Calculated properties

[DFT-HSE06] FrPtF6 in R-3m, -1% biaxial strain in the (0001) plane (remark: doubtful: the cell isn't fully relaxed; without LO-TO splitting): highest phonon wavenumber at q = 0 (without LO–TO splitting) = 646 cm^-1
[DFT-r2SCAN] Zn2GeSiSb4 in I-42m (remark: without LO-TO splitting): highest phonon wavenumber at q = 0 (without LO–TO splitting) = 341 cm^-1
[r2SCAN+rVV10] NiAs-type TiSe, +2% biaxial strain in (11-20), no Poisson relaxation: average DOS within approximately ±0.2 eV of the Fermi level = 0.596 states/eV per atom, E_strain = 11.62 meV/atom, mean biaxial stress (tension positive) = 5.596 GPa
[DFT-r2SCAN] In6Ir in P4/mmm, under an applied pressure of 2 GPa: lattice parameter along the a axis = 4.555 Å, lattice constant c = 7.865 Å, calculated density = 8.964 g cm⁻³, mean nearest-neighbor separation = 2.883 Å, shortest In–X distance (X in the first shell) = 2.748 Å, maximum first-shell bond length around indium = 3.306 Å
[WC] AuNa3I2 in I4/mmm: directionally averaged hole effective mass (harmonic mean) = 1.301 mₑ
[DFT-HSE06] Al3Cu2Ti in P4/mmm: lowest optical-branch frequency at the BZ center (negative for an imaginary mode) = 114.9 cm^-1
[DFT-r2SCAN] LaSe2 in C2/m: computed Eg = 1.56 eV [measured: LaSe2 (P21/c): band gap 1.06 eV (film, optical transmission)]
[DFT (LDA)] ordered Mg0.2Hg0.8Se0.4Te0.6 in I-4m2 (remark: doubtful: it includes the strain energy of another functional's geometry): formation energy per atom = -0.34 eV atom⁻¹
[PET-OMAD-S (machine-learned potential)] Ag2CuIn in P4/mmm: B0 = 103 GPa
[DFT-PBEsol] InMnGaF6 in P312, +1.5% biaxial strain in the (0001) plane: V/N = 16.5 Å3/atom
[PET-MAD-S 1.6 (machine-learned potential)] GaZnRhIr in F-43m: polycrystalline P-wave velocity = 4.947 km s⁻¹, polycrystalline transverse sound velocity = 2.688 km s⁻¹, elastic Debye temperature θD = 375.1 K
[DFT-PBEsol] Ga2Zn2AlBa in P-3m1 (remark: without LO-TO splitting): highest phonon wavenumber at q = 0 (without LO–TO splitting) = 191 cm^-1
[DFT-PBEsol] Ta5Co in C2/m: B0 = 218 GPa
[rVV10] SbP3O4F4 in P1, lattice parameters set to AsP3O4F4 values (remark: without LO-TO splitting): highest phonon wavenumber at q = 0 (without LO–TO splitting) = 887 cm^-1
[DFT-HSE06] RbCO3 in R-3c, lattice parameters set to CsCO3 values: computed Eg = 0.00 eV
[MS-B86bl] Al2In2Sc3Zr in I4mm: formation energy per atom = -0.45 eV atom⁻¹
[DFT-r2SCAN] AuV in P4/nmm: mean ρ0 × λ over crystal directions = 12.49 10⁻¹⁶ Ω m², (ρλ)_ab = 9.969 10⁻¹⁶ Ω m², bulk resistivity × MFP, c direction = 25.27 10⁻¹⁶ Ω m²
[DFT (LDA)] SnZr2N in R-3m: computed Eg = 0.00 eV
[DFT-PBEsol] Au3Ni in P4/mmm, -1.5% (001) biaxial strain: lowest optical-branch frequency at the BZ center (negative for an imaginary mode) = 69.19 cm^-1
[r2SCAN+D3(BJ)] AgAuCl4 in C2/c, +1% biaxial strain in the (001) plane: maximum first-shell bond length around gold = 2.310 Å, ε⊥ (normal to the (001) plane) = -1.216 %
[DFT-r2SCAN] GaAs: calculated density = 5.280 g cm⁻³, mean nearest-neighbor separation = 2.454 Å, lattice parameter along the a axis = 5.667 Å, mean bond length at the As site for 4-fold coordination = 2.454 Å [measured: density 5.32 g/cm³ (semi-insulating), a = 5.653 Å (zincblende, 300 K)]
[DFT-r2SCAN] ZnGeO3 in C2/c: V/N = 11.2 Å3/atom
[MACE-MPA-0 (machine-learned potential)] In3Ni2 in P-3m1, uniaxially strained by +1.6% along [11-20], zero transverse strain: lowest optical-branch frequency at the BZ center (negative for an imaginary mode) = 90.70 cm^-1
[DFT-r2SCAN] ordered Hg0.25Mg0.75Se0.25Te0.75 in P3m1 (remark: without LO-TO splitting): highest phonon wavenumber at q = 0 (without LO–TO splitting) = 298 cm^-1